First-principles data

We ran r2SCAN+D4 on Hf$_{2}$N$_{3}$H$_{2}$ (C2/m) and found that its average volume per atom is 9.8 Å^3/atom.
We ran DFT (r2SCAN) on gallium tin tantalum sulfide (Ga$_{4}$Sn$_{3}$Ta$_{3}$S$_{20}$) (P1) and found that its average volume per atom is 24.0 Å^3/atom.
We ran DFT (r2SCAN) on MnPd$_{4}$Cd$_{3}$ intermetallic (P2$_{1}$/m) and found that its average volume per atom is 16.4 Å^3/atom.
We ran DFT (r2SCAN) on La$_{2}$Rh$_{2}$Au intermetallic (Cmmm) and found that its average volume per atom is 23.2 Å^3/atom.
We ran r2SCAN+rVV10 on rubidium scandium oxide (Rb$_{4}$Sc$_{3}$O$_{6}$) (P$\bar{3}$m1) and found that its average volume per atom is 16.7 Å^3/atom.
We ran DFT (r2SCAN) on chalcopyrite CuBSe$_{2}$ and found that its average volume per atom is 16.9 Å^3/atom.
We ran DFT (r2SCAN) on palladium platinum boride (Pd$_{2}$PtB) (Pnma) and found that its average volume per atom is 13.7 Å^3/atom.
We ran DFT (r2SCAN) on Sr$_{4}$ON$_{2}$ (P2/m) and found that its average volume per atom is 21.8 Å^3/atom.
We ran HSEsol on ordered In$_{0.8}$Ga$_{0.2}$As (I$\bar{4}$) and found that its average volume per atom is 26.5 Å^3/atom.
When barium strontium titanium oxide (BaSr$_{2}$TiO$_{5}$) (I4/mcm) (NM calculation) is calculated with DFT (r2SCAN), the average volume per atom is 15.9 Å^3/atom.
We ran r2SCAN+rVV10 on CsNb3Sn5 (P6/mmm) and found that its average volume per atom is 25.3 Å^3/atom.
We ran DFT (r2SCAN) on VB2 (C2/m) and found that its average volume per atom is 7.9 Å^3/atom. Experiment gives VB2 (P6/mmm) a volume of 7.82 Å³/atom (diffraction).
When Hg(NO3)I (Pnma) is calculated with r2SCAN+D4, the average volume per atom is 20.5 Å^3/atom.
When calcium magnesium nitride (Ca$_{5}$Mg$_{4}$N$_{6}$) (C2/m) is calculated with DFT (r2SCAN), the average volume per atom is 14.2 Å^3/atom.
We ran r2SCAN+rVV10 on barium bismuth magnesium oxide (Ba$_{2}$BiMgO$_{6}$) (Fm$\bar{3}$m) and found that its average volume per atom is 14.3 Å^3/atom.
When ThRh3Ag2 (P-3m1) is calculated with DFT (r2SCAN), the average volume per atom is 17.4 Å^3/atom.